First-principles data

## tetragonal Li3Cl2I (space group I4/mmm)
LDA results
calculated band gap: 4.55 eV

## Ag2SeO4 (space group Fddd)
LDA results
calculated band gap: 0.23 eV

## orthorhombic Ti2N2FBr (space group Pmm2)
LDA+U results
calculated band gap: 1.09 eV

## 3R-LaCuO2
LDA results
calculated band gap: 2.40 eV

## triclinic HfPbGeSiO8 (space group P-1)
PBE0@PBE results
calculated band gap: 3.57 eV

## tetragonal ScSnSe2I(100) surface (space group I-4m2), film 9.0 angstroms in thickness
BLYP results
calculated band gap: 1.36 eV

## monoclinic TiPdSi2(010) surface (space group P2_1/m), film 3.5 angstroms in thickness
LDA results
calculated band gap: 0.00 eV

## tetragonal PbZnO2 (space group P4mm), 2D slab, number of layers: 2
LDA results
calculated band gap: 1.09 eV

## ZnSnI2Br4, sheet
rSCAN results
calculated band gap: 1.87 eV

## zinc-blende CdS (space group F-43m)
HSE06@PBE results
calculated band gap: 2.04 eV
experiment: band gap 2.4 eV (zincblende, 300 K, direct)

## hexagonal MoSiC2(10-10) surface (space group P6_3mc), film 13.4 angstroms in thickness
PBEsol results
calculated band gap: 0.00 eV

## CdCl2 (space group R-3m), sheet, 1 layer
LDA (VWN) results
calculated band gap: 3.70 eV
experiment: bulk CdCl2 (R-3m): band gap 6.4 eV (single crystal, near-normal-incidence reflectance)

## orthorhombic Ta2O5 (space group Cmmm)
PBEsol results
calculated band gap: 2.06 eV
experiment: Ta2O5 (phase not stated): band gap 4.2 eV (300 K)

## rhombohedral TiTa3C3 (space group R3m)
r²SCAN+SOC results
calculated band gap: 0.00 eV

## trigonal ordered Sn0.25Ge0.75(11-20) surface (space group P3m1), 4.2 Å film with H-terminated surfaces
PBE results
calculated band gap: 2.41 eV

## monoclinic W3S5Se (space group Cm), 2D slab, number of layers: 2
HSE06 results
calculated band gap: 1.93 eV